{"compound": "β-cristobalite SiO2", "space_group": "I-42d", "system": "biaxially strained by +2.4% in the (100) plane", "method": "r2SCAN meta-GGA", "theoretical direct band gap [eV]": 6.259, "measured": "unstrained SiO2 (P42/mnm): optical gap 8.75 eV (single crystal, 290 K, optical absorption threshold)"}
{"compound": "Al4CN2Se", "space_group": "I-42m", "method": "HSE06 hybrid DFT", "theoretical band-gap energy [eV]": 1.33}
{"compound": "tetragonal RuPt2Ni2Ga5", "space_group": "P4mm", "method": "HSE06 hybrid DFT", "DOS near EF (about ±0.2 eV) [states/eV per atom]": 0.250}
{"compound": "tetragonal WRhNi2", "space_group": "I4/mmm", "method": "DFT (PBEsol)", "DOS near EF (about ±0.2 eV) [states/eV per atom]": 0.705, "average Fermi velocity [10⁵ m/s]": 3.266}